DFT results

Within HSE06, NaMgAs (P4/nmm) is found to have a formation energy from the elements of -0.73 eV per atom.
BaHgIn (Imm2) was studied in r2SCAN, where its formation energy from the elements equals -0.63 eV per atom.
Within r2SCAN+rVV10, WOBr<sub>4</sub> (I4) is found to have a formation energy from the elements of -1.00 eV per atom. In experiments on it, the formation enthalpy is -548 kJ/mol (tetragonal).
W(PO4)N (P4mm) was studied in r2SCAN, where its formation energy from the elements equals -1.89 eV per atom.
Within r2SCAN, In3OBr (R3m) is found to have a formation energy from the elements of -0.62 eV per atom.
Within r2SCAN, Zr2VO5(PO4) (Aem2) is found to have a formation energy from the elements of -3.08 eV per atom.
Within r2SCAN+rVV10, Tl<sub>3</sub>VO<sub>4</sub> (Imm2) is found to have a formation energy from the elements of -1.69 eV per atom.
Within r2SCAN, BaHgIn<sub>2</sub>P<sub>2</sub> (R-3m) is found to have a formation energy from the elements of -0.58 eV per atom.
ZrNbI<sub>4</sub> (Cm) was studied in PBE+D3, where its formation energy from the elements equals -0.67 eV per atom.
C15 YIr<sub>2</sub> was studied in r2SCAN, where its formation energy from the elements equals -0.87 eV per atom. Experiment gives it a formation enthalpy of -178 kJ/mol (give or take 0.029, by direct-synthesis calorimetry).
NbO<sub>2</sub>I (Ama2) was studied in rev-vdW-DF2, where its formation energy from the elements equals -2.12 eV per atom.
Within r2SCAN, CsMoAsO<sub>6</sub> (Pnma) is found to have a formation energy from the elements of -1.86 eV per atom.
Rb<sub>2</sub>Na<sub>2</sub>BaP<sub>2</sub> (R-3m) was studied in r2SCAN+rVV10, where its formation energy from the elements equals -0.58 eV per atom.
KGeP (P6<sub>3</sub>mc) was studied in r2SCAN+rVV10, where its formation energy from the elements equals -0.39 eV per atom.
Within r2SCAN, InHBr2 (Immm) is found to have a formation energy from the elements of -0.61 eV per atom.
Within r2SCAN, Hf<sub>2</sub>(CN<sub>2</sub>)N<sub>2</sub> (P-3m1) is found to have a formation energy from the elements of -1.29 eV per atom.
ReSeS (F-43m) was studied in r2SCAN, where its formation energy from the elements equals -0.57 eV per atom.
Within r2SCAN+rVV10, BCN (Imm2) is found to have a formation energy from the elements of -0.82 eV per atom.
Within r2SCAN, LiAg2Sb (Cmcm) is found to have a formation energy from the elements of -0.20 eV per atom.
HfNbReRu (F-43m) was studied in r2SCAN, where its formation energy from the elements equals -0.51 eV per atom.
Within PBEsol, Cs4C29 (P2/m) is found to have a formation energy from the elements of -0.01 eV per atom.
LiNbO3-type LiTaO<sub>3</sub> was studied in r2SCAN+rVV10, where its formation energy from the elements equals -2.98 eV per atom. Measurements on it find a formation enthalpy of -1419.2 kJ/mol (hexagonal, 298 K).
Within r2SCAN+D4, IrTe6I3 (R-3c) is found to have a formation energy from the elements of -0.21 eV per atom.
Within r2SCAN+rVV10, K2BrCl5 (P21/c) is found to have a formation energy from the elements of -1.26 eV per atom.